Computed values

WO$_{3}$ [P2$_{1}$/c], +3.6% shear deformation between [001] and [010]; M06-SX; theoretical band gap: 3.78 eV [experimental value: unstrained WO3 (monoclinic, P21/c): band gap 2.61 eV (powder, UV-vis diffuse reflectance)]
InAlGaP$_{2}$Sb [Cm]; r2SCAN; volume: 24.9 Å³ per atom